First-principles data

Al0.67Sc0.33N:Hf with compensating cation vacancies, layered hexagonal with the layers fixed flat, cation-site fractions 6.25% Hf and 2.08% vacant, fully relaxed, single Al28Sc16Hf3N48 SQS by PBEsol (remark: not checked against measurements) => cell length a 3.465 angstrom, c lattice parameter 4.301 angstrom
B2 AuLu by RPBE => cell length a 3.571 angstrom [expt.: a = 3.495 Å (diffraction)]